Sr2PbSnO6 (space group P4/mmm) / MACE-MPA-0 (machine-learned potential) / atomic volume 14.8 Å^3/atom
cadmium metasilicate (space group R32) / SevenNet-l3i5 (machine-learned potential) / atomic volume 10.5 Å^3/atom; vs measured: CdSiO3 (P21/c): volume 12.62 Å³/atom (293 K, diffraction)
In₂PBr (space group P6̄m2) / rev-vdW-DF2 / atomic volume 35.1 Å^3/atom
MoZrS₄ (space group P6̄m2) / LDA / atomic volume 18.8 Å^3/atom
Ni₂Pt₂GeSi₃ (space group Pm) / PET-OMat-S (machine-learned potential) / atomic volume 14.1 Å^3/atom
ordered Ga₀.₇₅Al₀.₂₅As (space group Amm2) / LDA / atomic volume 22.2 Å^3/atom
Ta₂SnMnO₈ (space group C2/m), +1.6% isotropic strain within the (100) plane / PBEsol / atomic volume 14.6 Å^3/atom
TiZr₂HfO₈ (space group Pm), +1.2% isotropic strain within the (001) plane / PET-MAD-S 1.6 (machine-learned potential) / atomic volume 11.5 Å^3/atom
FeCoN₂ (space group P4̄m2) / PET-OMat-S (machine-learned potential) / atomic volume 9.5 Å^3/atom
VTa₃O₁₀ (space group Pm) / r2SCAN / atomic volume 13.4 Å^3/atom
Mo₂W₂SSe₇ (space group Cm), -1.5% isotropic strain within the (100) plane / CHGNet 0.3.0+D3(BJ) (machine-learned potential) / atomic volume 19.2 Å^3/atom
MgBaTe₂O₇ (space group Ama2) / r2SCAN / atomic volume 14.1 Å^3/atom; vs measured: volume 14.04 Å³/atom (296 K, diffraction)
ZrCo6Ge3Si3 (space group P-6m2) / r2SCAN / atomic volume 12.4 Å^3/atom
LiPSe₂ (space group C2/m) / PBE+D3(BJ) / atomic volume 19.5 Å^3/atom
ordered W₀.₄Mo₀.₆ (space group C2/m), -1% uniaxial strain parallel to [001] / PET-OMAD-S (machine-learned potential) / atomic volume 15.4 Å^3/atom
matlockite (PbFCl) (space group P4/nmm), -0.75% biaxial strain in the (001) plane / LDA / atomic volume 19.1 Å^3/atom; vs measured: unstrained PbFCl (P4/nmm): volume 20.32 Å³/atom (diffraction)
WO3 (space group P4/nmm) / MACE-MPA-0 (machine-learned potential) / atomic volume 14.5 Å^3/atom; vs measured: volume 13.83 Å³/atom (diffraction)
PdHfSi (space group Pnma), at a pressure of 15 GPa / r²SCAN+rVV10 / atomic volume 14.8 Å^3/atom; vs measured: PdHfSi (Pnma) at ambient pressure: volume 16.05 Å³/atom (diffraction)
TiTaNb2N4 (space group P4/mmm) / optB86b-vdW / atomic volume 10.5 Å^3/atom
Cr₂OSeBr₂ (space group Pmm2) / rev-vdW-DF2 / atomic volume 20.6 Å^3/atom
Cd₅PbS₂Se₄ (space group Cm), -0.75% uniaxial strain parallel to [010] / PBEsol / atomic volume 28.4 Å^3/atom
VInNAs (space group P3m1) / PET-OMat-S (machine-learned potential) / atomic volume 18.0 Å^3/atom
Ca₂SbCl (space group P3m1) / PET-MAD-S 1.6 (machine-learned potential) / atomic volume 34.1 Å^3/atom
PbSi₅N₈ (space group R3̄m) / GFN1-xTB (tight binding) / atomic volume 9.8 Å^3/atom